DFT results

At the PBE0@PBE level, rhombohedral LiNbBr6 (R-3) shows a calculated band gap of 3.21 eV. At the DFT-PBEsol level, tetragonal BaPbZr2O6 (I4mm) (+0.8% equibiaxial strain in (001)) shows a perpendicular strain ε_⊥ along the (001) normal of -0.561 %. According to DFT-r2SCAN, KBiO2 (R-3m) (at 7.5 GPa) has a ΔV/V of -7.843 %. According to optB88-vdW, rhombohedral Al7As4Sb3 (R3m) ((0001) plane strained biaxially by +1%, remaining dimensions unchanged) has a direction-averaged hole mass m_h (harmonic mean) of 0.228 m_e. At the DFT (LDA) level, hexagonal dinickel silicide shows an electronic density of states near the Fermi level (within about 0.2 eV) of 0.552 states/eV per atom. According to rVV10, trigonal ordered Hg0.5Zn0.5S0.5Se0.5 (P3m1) has a calculated band gap of 0.00 eV. According to DFT-r2SCAN, rhombohedral FeCoO3 (R-3) (remark: doubtful: it includes the strain energy of another functional's geometry) has a ΔE_f of -1.36 eV atom⁻¹. According to SevenNet-l3i5 (machine-learned potential), tetragonal NaInRe2O8 (I-4) has a lowest optical-branch frequency at the BZ center (negative for an imaginary mode) of -29.84 cm-1. At the DFT-PBEsol level, hexagonal elemental barium (Ba) (P6/mmm) (remark: doubtful) shows an average volume per atom of 57.5 Å3/atom. Measurements on Ba (Im-3m) find a volume of 62.50 Å³/atom (5 K, diffraction). At the HSE06@PBE level, cubic perovskite lead metastannate (6 GPa) shows a calculated minimum direct band gap of 4.141 eV. Experiment gives PbSnO3 (Fd-3m) at ambient pressure a band gap of 2.8 eV (powder, UV-vis diffuse reflectance). According to GW (G₀W₀@PBE), RbO3Cl (R3m) (on the lattice of RbO3Br) has a calculated band gap of 8.38 eV. According to DFT-PBE, TiNb (I41/amd) has an electronic density of states near the Fermi level (within about 0.4 eV) of 1.601 states/eV per atom. According to DFT-PBEsol, MgZn3Te4 (Amm2) (-0.75% biaxial strain in the (001) plane) has a strain energy per atom of 0.773 meV atom⁻¹ and a half-trace of the in-plane stress tensor (compression negative) of -0.377 GPa. At the PET-OMat-S (machine-learned potential) level, tetragonal ThZn4C4 (I4/m) shows a ΔE_f of 0.70 eV atom⁻¹. According to DFT-PBE, orthorhombic W3Hf5Si6Ge2 (Pmm2) has an electronic density of states near the Fermi level (within about 0.4 eV) of 0.432 states/eV per atom. At the DFT-r2SCAN level, copper (Cu) shows an average volume per atom of 11.5 Å3/atom. Experimentally, it has a volume of 11.81 Å³/atom (diffraction).